{"compound": "SnTiSe4", "space_group": "P2/m", "system": "2D sheet, N = 4 layers", "method": "PBE+D3(BJ)", "density of states at the Fermi level [states/eV per atom]": 0.283}
{"compound": "Ni3Sn-type Mg0.75Cd0.25", "system": "(0001) facet, slab thickness = 10.1 Å", "method": "GGA-PBEsol", "remark": "doubtful", "density of states at the Fermi level [states/eV per atom]": 0.290}
{"compound": "CaF2-type NiSi2", "system": "(111) facet, slab thickness = 9.3 Å", "method": "GGA-PBEsol", "density of states at the Fermi level [states/eV per atom]": 0.296}
{"compound": "Ge3C", "space_group": "R3m", "method": "GGA-PBEsol", "density of states at the Fermi level [states/eV per atom]": 0.141}
{"compound": "SnTiS2Se2", "space_group": "Cm", "method": "DFT-LDA", "density of states at the Fermi level [states/eV per atom]": 0.250}
{"compound": "FeB-type TiSi", "system": "(010) facet, slab thickness = 5.4 Å", "method": "GGA-PBEsol", "density of states at the Fermi level [states/eV per atom]": 0.541}
{"compound": "SnCuO2", "space_group": "P4mm", "system": "sheet, 4 layers", "method": "PBE+D3(BJ)", "density of states at the Fermi level [states/eV per atom]": 0.299}
{"compound": "2H-VTe2", "system": "2D sheet, 1-layer slab", "method": "DFT-LDA", "density of states at the Fermi level [states/eV per atom]": 0.361, "spin polarisation near the Fermi level [%]": -14.91, "largest spin moment on one atom [μB]": 0.872}
{"compound": "SbGaSe2Te", "space_group": "R3m", "method": "optB88-vdW", "density of states at the Fermi level [states/eV per atom]": 0.150}
{"compound": "PbSiGe2", "space_group": "P3m1", "system": "(11-20) facet, slab thickness = 6.3 Å", "method": "GGA-PBE", "density of states at the Fermi level [states/eV per atom]": 0.647}
{"compound": "TiSi2", "space_group": "Immm", "method": "GGA-PBE", "density of states at the Fermi level [states/eV per atom]": 0.466, "mean Fermi velocity [10⁵ m/s]": 6.083}
{"compound": "Ti2ZrN3", "space_group": "Immm", "system": "(010) facet, slab thickness = 8.8 Å", "method": "GGA-PBE", "density of states at the Fermi level [states/eV per atom]": 0.480}
{"compound": "NiPtGeSi", "system": "thin (010)-oriented layer, ca. 12 Å thick, outermost platinum exchanged for palladium", "method": "WC", "density of states at the Fermi level [states/eV per atom]": 0.509}
{"compound": "TaTiSi2", "space_group": "Pmc21", "method": "r2SCAN+SOC", "remark": "doubtful", "density of states at the Fermi level [states/eV per atom]": 0.432}
{"compound": "B20 NiSi", "method": "GGA-PBEsol", "density of states at the Fermi level [states/eV per atom]": 0.311}
{"compound": "LuS", "space_group": "P6_3/mmc", "system": "(10-10) facet, slab thickness = 15.7 Å", "method": "r²SCAN", "density of states at the Fermi level [states/eV per atom]": 0.543}
{"compound": "Rh", "space_group": "Fm-3m", "system": "(111) facet, slab thickness = 6.5 Å", "method": "GGA-PBE", "density of states at the Fermi level [states/eV per atom]": 1.630}
{"compound": "InYN2", "space_group": "P4/mmm", "system": "(110) facet, slab thickness = 4.8 Å", "method": "GGA-PBEsol", "remark": "doubtful: the k-mesh, or the interpolation on it, may be too coarse", "density of states at the Fermi level [states/eV per atom]": 0.084}
{"compound": "B11 CuTi", "system": "(100) facet, slab thickness = 9.2 Å", "method": "GGA-PBE", "density of states at the Fermi level [states/eV per atom]": 0.775}
{"compound": "In", "space_group": "Im-3m", "system": "(111) facet, slab thickness = 5.5 Å", "method": "DFT-LDA", "remark": "doubtful", "density of states at the Fermi level [states/eV per atom]": 0.559}
{"compound": "delta-WN", "method": "PW91", "density of states at the Fermi level [states/eV per atom]": 0.512, "mean Fermi velocity [10⁵ m/s]": 7.034}
{"compound": "ThCr2Si2-type Ni2BaAs2", "system": "(100) facet, slab thickness = 8.2 Å", "method": "GGA-PBEsol", "remark": "doubtful", "density of states at the Fermi level [states/eV per atom]": 0.903}
{"compound": "TlGaTeS", "space_group": "R3m", "method": "PBE+D3(BJ)", "density of states at the Fermi level [states/eV per atom]": 0.233}
{"compound": "Co", "space_group": "Fm-3m", "method": "WC", "density of states at the Fermi level [states/eV per atom]": 1.178, "mean Fermi velocity [10⁵ m/s]": 3.774, "spin polarisation near the Fermi level [%]": -74.84, "largest spin moment on one atom [μB]": 1.666, "expt.": "Co (cubic close-packed (fcc), nanocrystalline, Fm-3m): ordered moment 1.8 μB (film, 21.6 nm, for Co, 300 K, SQUID magnetometry)"}